When HfNbO4 (P-4m2) (uniaxial [001] strain of +3.6%) is calculated with PBEsol, the mean transverse strain is -0.409 %.
Experimentally, MgZnO2 (alloy, P63mc) has a band gap of 4.5 eV (film). When MgZnO2 (P4mm) (+1.5% uniaxial strain along [001]) is calculated with HSE06@PBE, the theoretical smallest direct gap is 4.527 eV.